* rhombohedral CoRu in R-3m, P = 9 GPa: r2SCAN-L volume per atom 11.8 A^3/atom
* MnPt7 in I4/mmm, +1% uniaxial strain along [110]: r2SCAN volume per atom 15.2 A^3/atom
* famatinite-type In0.75Ga0.25As: BEEF-vdW volume per atom 28.6 A^3/atom
* monoclinic Mn5Fe in Cm, biaxially strained by -0.8% in the (100) plane: MEAM (force field) volume per atom 12.3 A^3/atom
* V6CSe2 in C2/m: PBEsol volume per atom 12.7 A^3/atom
* trigonal Rb2CuNiCl6 in P-3m1: MACE-MPA-0 (machine-learned potential) volume per atom 26.3 A^3/atom
* luzonite Cu3AsS4, P = 3 GPa: PBEsol volume per atom 17.2 A^3/atom; vs experimental value: Cu3AsS4 (Pmn21) at ambient pressure: volume = 18.37 Å³/atom (diffraction)
* orthorhombic Ru2Pd3Pt3 in C222: r2SCAN+SOC volume per atom 14.6 A^3/atom
* NbS2 in Pa-3: optPBE-vdW volume per atom 19.1 A^3/atom
* triclinic PtSCl2 in P-1, biaxially strained by -1.2% in the (100) plane: r2SCAN+rVV10 volume per atom 22.5 A^3/atom
* Rh3Pb2S2 in R-3m: r2SCAN volume per atom 19.0 A^3/atom
* pyrite-type PtN2, biaxially strained by -1% in the (111) plane: r2SCAN volume per atom 9.2 A^3/atom